Calculated properties

PBEsol+U gives MgMnSeTe (No. 25) (remark: not the ground state; without LO-TO splitting) a highest zone-center phonon frequency of 270 cm⁻¹. PET-OMat-S (machine-learned potential) gives rutile TiO2 (P42/mnm) (+1% biaxial strain in the (001) plane) a volume of 10.8 Å³ per atom. Experiment gives unstrained TiO2 (P42/mnm) a volume of 10.39 Å³/atom (diffraction). GGA-PBEsol predicts that GeSiN<sub>2</sub>O (No. 8) (+1.5% uniaxial strain along [100], other dimensions held) (remark: doubtful) has a hole mass (harmonic mean over directions) of 2.595 m_e. PET-OMat-S (machine-learned potential) gives Sr2TiVO6 (P4/mmm) a volume of 12.1 Å³ per atom. GGA-PBEsol gives L21 Ni<sub>2</sub>MnIn (-0.8% biaxial strain in the (001) plane) a net magnetic moment of 1.06 μB per atom. Measurements on unstrained Ni2MnIn (Fm-3m) find a saturation moment per atom of 1.1 μB. GGA-PBEsol predicts that zincblende CdS (at 8 GPa) has a lattice constant a of 5.637 Å, a density of 5.356 g/cm³, a mean distance to the nearest neighbour of 2.441 Å, a shortest distance from Cd to its first shell of neighbours of 2.441 Å, a longest distance from Cd to its first shell of neighbours of 2.441 Å and a change in volume of -9.720 %. As measured, CdS (sphalerite, F-43m) at ambient pressure has a = 5.8 Å and a density of 4.826 g/cm³. rVV10 predicts that Ga<sub>2</sub>AlBN<sub>4</sub> (No. 8) (at 6 GPa) has a volume of 11.2 Å³ per atom. MACE-MPA-0+D3(BJ) (machine-learned potential) predicts that gamma-GaSe (No. 160) has a volume of 24.6 Å³ per atom. When GaSe (P63/mmc) is measured, the volume is 24.24 Å³/atom (diffraction). GGA-PBEsol gives Cd<sub>3</sub>SeTe<sub>2</sub> (No. 164) a density of states within about 0.2 eV of the Fermi level of 0.339 states/eV per atom, a shear modulus (Hill average) of 24.74 GPa, a Young's modulus (Hill average) of 65.39 GPa, an elastic constant C11 of 91.00 GPa, an elastic constant C12 of 44.19 GPa and an elastic constant C13 of 47.64 GPa. GGA-PBEsol gives ordered Sn<sub>0.5</sub>Si<sub>0.5</sub>O<sub>2</sub> (No. 5) (+1.5% uniaxial strain along [010], other dimensions held) a calculated smallest direct gap of 2.975 eV. GW (G0W0@PBE) predicts that CdZnTe2 (P-4m2) has a calculated band gap of 1.40 eV. vdW-DF2 gives layered LiCoO2 (R-3m) (+3% biaxial strain in the (0001) plane, other dimensions held) an energy relative to the unstrained cell of 18.25 meV/atom and a mean in-plane stress, positive in tension of 10.43 GPa.